DFT results

tetragonal Sr₃ZnN₂O (space group P4/mmm); DFT (r2SCAN); density 4.773 g/cc; unit-cell edge length a 3.807 Å; first-shell ⟨d⟩ at the Sr site 2.659 Å
YCuSnS3 (space group P21/m); DFT (PBEsol) (remark: doubtful); electron effective mass 0.53 m_e
orthorhombic Ca₃BrCl₅ (space group Amm2); DFT (r2SCAN); E_f -2.62 eV atom⁻¹
orthorhombic tantalum tin vanadium sulfide Ta₂SnVS₈ (space group Pmm2); r²SCAN+D3(BJ) (remark: without LO-TO splitting); ω_max(Γ) 397 cm⁻¹
cubic Lu₂Si₂O₇ (space group Fd3̄m); hybrid DFT (HSE06); calculated minimum vertical band gap 7.208 eV [measured: Lu2Si2O7 (C2/m): optical gap 7.15 eV (10 K, exciton peak in synchrotron VUV luminescence excitation)]
orthorhombic Ag₂GeTe₂S (space group Cmc2₁), pressurized to 1 GPa; PET-OMat-S+D3(BJ) (machine-learned potential); mean atomic volume 26.5 A^3/atom
Sn2PbSi (space group I-42d), +2% uniaxial strain along [110], other dimensions held; DFT (r2SCAN); average nearest-neighbor distance 2.706 Å; shortest Sn nearest-neighbour distance 2.635 Å; largest Sn–ligand distance in the first coordination shell 2.933 Å
monoclinic zinc mercury oxide ZnHg₂O₃ (space group Cc); DFT (PBEsol); mean atomic volume 15.0 A^3/atom
monoclinic Fr₂Cs₃HBr₄ (space group Cm); optPBE-vdW; electron effective mass 0.59 m_e
CoIr3Sb4Se4 (space group R3); DFT (PBEsol); E_f -0.44 eV atom⁻¹
tetragonal scandium indium gallium nitride Sc₂InGaN₄ (space group P4mm); DFT (r2SCAN); calculated energy band gap 0.74 eV
cubic lithium calcium iridium hydride LiCaIrH₆ (space group F4̄3m); WC; electron effective mass 0.50 m_e